At the SevenNet-l3i5 (machine-learned potential) level, MoSi2-type OsAl<sub>2</sub> (+1% equibiaxial strain in (110)) shows an average volume per atom of 14.2 A^3/atom.
According to PET-OMAD-S+D3(BJ) (machine-learned potential), GaAl<sub>2</sub>N<sub>3</sub> (space group P3m1, No. 156) (-3% equibiaxial strain in (0001)) has an average volume per atom of 10.1 A^3/atom.
At the DFT (LDA) level, CdZn<sub>2</sub>S<sub>3</sub> (space group P3m1, No. 156) shows an average volume per atom of 20.3 A^3/atom.
When Sb (R-3m) at ambient pressure is measured, the volume is 29.99 Å³/atom (78 K, diffraction). At the DFT (LDA) level, rhombohedral Sb (space group R-3m, No. 166) (under 0.5 GPa) shows an average volume per atom of 28.6 A^3/atom.